DFT results

Crystal  Symmetry  Method  Result  expt.
A15 SbTi3  -  DFT (r2SCAN)  largest atomic moment 0.59 μB; magnetisation 0.42 T; size of the spin polarisation at Fermi level 3 %; lead of parallel spins over the best other order 15 meV per magnetic atom  -
AgAl3Te5  Cc  DFT (r2SCAN)  calculated band gap 1.6 eV  -
Fe4Ge2Lu  Pnnm  DFT (PBE)  energy of formation -0.3 eV/atom  -
BaRbSb  F-43m  r2SCAN+rVV10  energy of formation -0.9 eV/atom  -
plutonium(IV) fluoride  Ccc2  DFT (r2SCAN)  largest atomic moment 3.57 μB; magnetisation 0.71 T; lead of parallel spins over the best other order 3 meV per magnetic atom  -
O6Os2Sb  P-31m  r2SCAN+rVV10  net moment 0.0 μB/atom  -
RbSTl  P63/mmc  r2SCAN+rVV10  energy of formation -0.8 eV/atom  -
MnOs  I41/amd  DFT (r2SCAN)  volume 13 Å³/atom  -
HgO2Sr  P63/mmc  r2SCAN+rVV10  volume 20 Å³/atom  HgO2Sr (P3221): volume = 20.14 Å³/atom (diffraction)
Be2GeNa2Se  Pmm2  r2SCAN+rVV10  net moment 0.0 μB/atom  -
Au6K7  I4/mmm  DFT (PBE)  energy of formation -0.3 eV/atom  -
LiFeO2  Cccm  DFT (r2SCAN)  largest atomic moment 3.87 μB; magnetisation 0.00 T; lead of parallel spins over the best other order -111.1 meV per magnetic atom  LiFeO2 (tetragonal, I41/amd): ordered moment = 4.5 μB (for Fe, 77 K)